DFT results

With vdW-DF-cx, we obtain for SbGaO3 (space group Pnma) (remark: doubtful) a hole mass (harmonic mean over directions) of 2.462 m_e.

With PET-OMat-S (machine-learned potential), we obtain for GdZn2Ge2 (space group I4/mmm) (remark: without LO-TO splitting) a top optical phonon of 225 cm-1.

With HSE06 hybrid DFT, we obtain for Ca5PdCd4 (space group P4/mmm) (remark: doubtful: the k-mesh, or the interpolation on it, may be too coarse) a density of states within about 0.2 eV of the Fermi level of 0.573 states/eV per atom.

Calculations on ordered Mg0.4Zn0.6S0.4Te0.6 (space group R3m) (under uniaxial strain of -3% in the [1-100] direction) with r2SCAN meta-GGA yield a calculated smallest direct gap of 0.987 eV.

Calculations on SnZnSeTe (space group P63mc) with r2SCAN+rVV10 yield a calculated band gap of 0.66 eV.

With r2SCAN meta-GGA, we obtain for indium(III) antimonide (space group C2/m) a volume of 27.2 Å³/atom. In the lab, InSb (F-43m) shows a volume of 33.85 Å³/atom (diffraction).

With rev-vdW-DF2, we obtain for Cr2PdTe6 (space group P-31m) (under uniaxial strain of +1% in the [11-20] direction) a net moment of 0.56 μB/atom.

Calculations on Sr2OTe (space group P4/nmm) (at a pressure of 8 GPa) with MGGAC yield an onset of strong absorption (10 per μm) of 3.707 eV, a reflectance at 589 nm of 15.13 %, a refractive index at 589 nm of 2.273, an extinction coefficient at 589 nm of 0.000, a refractive index at 193 nm of 2.342 and an extinction coefficient at 193 nm of 1.085.

With MS1, we obtain for FeAlPb (space group I4mm) a net moment of 0.72 μB/atom.

With DFT (PBEsol), we obtain for Nb2PtPd3 (space group Pmm2) ((100) biaxial strain, ε∥ = +1.5%, ε⊥ = 0) a density of states within about 0.2 eV of the Fermi level of 0.621 states/eV per atom, an energy relative to the unstrained cell of 11.07 meV/atom and a mean in-plane stress, positive in tension of 7.708 GPa.

Calculations on barium metaniobate (space group Pmma) ((010) biaxial strain, ε∥ = +1.6%, ε⊥ = 0) with DFT (PBEsol) (remark: doubtful) yield a hole mass (harmonic mean over directions) of 2.108 m_e.

Calculations on VFeCoGe (space group P4mm) with BLYP+SOC yield a density of states within about 0.2 eV of the Fermi level of 0.856 states/eV per atom, a largest spin moment on one atom of 0.962 μB and a largest orbital moment on one atom, in size of 0.037 μB.

With r2SCAN meta-GGA, we obtain for LiAu4 (space group Immm) an energy of formation of -0.25 eV/atom.

Calculations on NaLa2TaO6 (space group P21/c) (+0.8% biaxial strain in the (100) plane) with DFT (PBEsol) yield a volume of 13.9 Å³/atom.

With MACE-MPA-0 (machine-learned potential), we obtain for SnSe (space group I4/mmm) an energy of formation of -0.43 eV/atom. Measurements on SnSe (Pnma) find a formation enthalpy of -94.1 kJ/mol (298 K).

Calculations on Ga4TeS3 (space group Pm) (+3.38% shear strain between [100] and [010]) with HSE06+D3 yield a mean distance to the nearest neighbour of 2.371 Å, a shortest distance from Te to its first shell of neighbours of 2.586 Å and a longest distance from Te to its first shell of neighbours of 2.611 Å.

Calculations on TiMo15 (space group Pm-3m) with r2SCAN+SOC yield a volume of 15.6 Å³/atom.

With r2SCAN+rVV10, we obtain for HfMnSb (space group P4/nmm) (remark: doubtful: it includes the strain energy of another functional's geometry) an energy of formation of -0.22 eV/atom.

Calculations on Na2AlH5 (space group P4/mmm) (+3.6% (110) biaxial strain) with DD-PBE0 yield a calculated smallest direct gap of 4.544 eV and a median energy of the optical transitions of 9.475 eV.

With DFT (PBEsol), we obtain for SrMgSn2Se4 (space group P2/m) a volume of 26.2 Å³/atom.

Calculations on CrMnAs2 (space group Pmn21) (+0.5% (100) biaxial strain) with PBEsol+DMFT yield a largest lasting moment of a d shell in the paramagnet of 1.781 μB and a largest instantaneous moment of a d shell of 2.517 μB.

Calculations on TlAuS2 (space group Cmcm) with DFT (PBEsol) (remark: doubtful: it relaxed to a cell whose proportions differ from the given one's by over 8%) yield a calculated band gap of 0.11 eV.

Calculations on TiNi3SiGe (space group P-6m2) with DFT-LDA (remark: doubtful: it includes the strain energy of another functional's geometry) yield an energy of formation of -0.30 eV/atom.

Calculations on MgPb2ZnS4 (space group I-4) (at 4 GPa) with DFT (PBEsol) yield a mean electron mass of 0.39 m_e.

With r2SCAN meta-GGA, we obtain for Al4ZrGeS10 (space group Amm2) (-0.5% biaxial strain in the (100) plane) a volume of 20.6 Å³/atom.

With r2SCAN+rVV10, we obtain for C2H8N6NiS2 (space group P21/c) (at a pressure of 4 GPa) a calculated smallest direct gap of 1.851 eV.

Calculations on FeCo2Rh (space group I4/mmm) with BLYP yield a net moment of 1.48 μB/atom.

With PBE0, we obtain for BaSn2Te3 (space group P-3m1) a calculated smallest direct gap of 1.364 eV.

Calculations on IrTeF (space group P3m1) with DFT-LDA (remark: doubtful: it relaxed to a cell whose proportions differ from the given one's by over 8%) yield an energy of formation of -0.66 eV/atom.

With r2SCAN meta-GGA, we obtain for YTiTa2O8 (space group P2) a net moment of 0.08 μB/atom.

With DFT (PBEsol), we obtain for MnHg3Se4 (space group P-43m) (+1% (111) biaxial strain) a lattice constant a of 6.064 Å, a density of 7.244 g/cm³, a mean distance to the nearest neighbour of 2.563 Å, a shortest distance from Mn to its first shell of neighbours of 2.497 Å, a longest distance from Mn to its first shell of neighbours of 2.504 Å and a strain normal to the (111) plane of -0.973 %.

With BEEF-vdW, we obtain for NbGe (space group Immm) a calculated band gap of 0.00 eV.